Computed values

Crystal & Symmetry & System & Functional & Remark & Result & measured \\
\hline
Ir6Ti4LaCa & I4/mmm & - & DFT (PBEsol) & - & electronic DOS in a window of about ±0.4 eV centered on the Fermi energy 0.591 states/eV per atom; Hill shear modulus 73.45 GPa; Young's modulus (Voigt–Reuss–Hill average) 193.1 GPa; max. Γ phonon freq. (computed cell) 328.3 cm^-1; alloy formation enthalpy from the P4/mmm parent compounds CaTi2Ir3 and LaTi2Ir3 8.532 meV per atom; Poisson's ratio (Voigt–Reuss–Hill average) 0.315 & - \\
SrMgAu5 & I-4m2 & - & r2SCAN meta-GGA & - & lattice parameter a 7.228 angstrom; c 5.409 angstrom; density 12.89 g/cm^3; mean nearest-neighbour distance 2.836 angstrom & - \\
In2TeN & P4/mmm & - & HSE06 hybrid DFT & doubtful: it includes the strain energy of another functional's geometry & alloy formation enthalpy from the Fm-3m parent compounds InTe and InN 886.1 meV per atom & - \\
manganese monogermanide & P6/mmm & on the lattice of MnSn & DFT (PBEsol) & - & electronic DOS in a window of about ±0.2 eV centered on the Fermi energy 0.517 states/eV per atom; spin polarization P close to the Fermi level -32.21 %; largest local spin magnetic moment μ_spin 2.457 μ_B & unstrained MnGe (B20 cubic, P213): ordered moment 1.83 μB (for Mn, 10 K, neutron powder diffraction) \\
CuTa & Pmmn & - & HSE06 hybrid DFT & - & theoretical band gap E_g 0.00 eV & - \\
niobium arsenide & I41md & +1.2% biaxial strain in the (100) plane & HISS+SOC & - & theoretical band gap E_g 0.00 eV & unstrained NbAs (I41md): band gap 0 eV (metallic, no gap) \\
Cs2AgAs & Cmcm & +4.5% biaxial strain in the (001) plane, other dimensions held & r2SCAN+D4 & doubtful & low-frequency dielectric constant 12.9 & - \\
ceria (CeO2) & Fm-3m & +3% shear strain between [001] and [110] & WC & - & theoretical direct band gap 2.030 eV & unstrained CeO2 (cubic fluorite, Fm-3m): smallest direct gap 3.27 eV (powder, UV-vis absorption) \\
ordered Sn0.4Si0.6 & R-3m & - & r2SCAN meta-GGA & - & mean atomic volume 25.7 A^3/atom & - \\
Al3GaAsP2Sb & Amm2 & - & DFT (PBEsol) & - & Hill shear modulus 39.33 GPa; Young's modulus (Voigt–Reuss–Hill average) 99.59 GPa; max. Γ phonon freq. (computed cell) 412.1 cm^-1; alloy formation enthalpy from the Amm2 parent compounds GaAl3As3Sb and GaAl3P3Sb -2.499 meV per atom; Poisson's ratio (Voigt–Reuss–Hill average) 0.266; Vickers hardness (empirical model) 5.939 GPa & - \\
Al3Rh2Nb & P4/mmm & -2% biaxial strain in the (001) plane & r2SCAN meta-GGA & - & strain component in the direction normal to (001) 2.243 % & - \\
full-Heusler InCo2Fe & - & - & PBEsol+DMFT & - & largest long-lived d-shell local moment in the paramagnetic state 2.677 μ_B; max. instantaneous d moment 2.853 μ_B & - \\
CdY2Ag & P4/mmm & - & PET-OMat-S (machine-learned potential) & - & mean atomic volume 25.2 A^3/atom & - \\
GeAsSe & Pnna & - & rVV10 & - & mean atomic volume 26.7 A^3/atom & volume 24.94 Å³/atom (diffraction) \\
ZnN6 & C2 & +3% uniaxial strain along [100], other dimensions held & DFT (PBEsol) & without LO-TO splitting & highest phonon wavenumber at q = 0 (without LO–TO splitting) 2218 cm^-1 & - \\
ZnSiAs2 & R3m & at 4.5 GPa & HSE06 hybrid DFT & - & lowest zone-centre optic mode frequency (negative when imaginary) 60.21 cm^-1 & - \\
CdSr2O3 & P-3m1 & - & DFT (PBEsol) & without LO-TO splitting & highest phonon wavenumber at q = 0 (without LO–TO splitting) 438 cm^-1 & - \\
AlGaInSbP4 & Pm & - & LAK & doubtful: it includes the strain energy of another functional's geometry & alloy formation enthalpy from the Amm2 parent compounds InGaAl2P4 and InGaSb2P4 28.41 meV per atom & - \\
ordered Ta0.5Nb0.5N & P-6 & - & PET-OMat-S (machine-learned potential) & - & Hill shear modulus 169.6 GPa; Young's modulus (Voigt–Reuss–Hill average) 429.5 GPa; elastic constant C11 503.2 GPa; elastic constant C12 215.2 GPa; elastic constant C13 173.3 GPa; elastic constant C33 627.8 GPa & - \\
2H-tantalum disulfide & P63/mmc & +3% biaxial strain in the (0001) plane, other dimensions held & rev-vdW-DF2 & without LO-TO splitting & highest phonon wavenumber at q = 0 (without LO–TO splitting) 390 cm^-1 & unstrained TaS2 (2H, P63/mmc): highest zone-centre phonon 404 cm⁻¹ (single crystal, 300 K, Raman spectroscopy) \\
ordered Cd0.6Hg0.4S & R3m & -2% uniaxial strain along [0001] & SevenNet-l3i5+D3(BJ) (machine-learned potential) & - & mean atomic volume 25.4 A^3/atom & - \\
GaRu3Sc2 & Cmmm & - & HSE12s & - & mean atomic volume 15.1 A^3/atom & - \\
KGaS2 & C2/c & - & AK13 & - & theoretical band gap E_g 4.20 eV & - \\
Sn7Ge3PbSi & P3m1 & - & r2SCAN meta-GGA & - & enthalpy of formation 0.10 eV/atom & - \\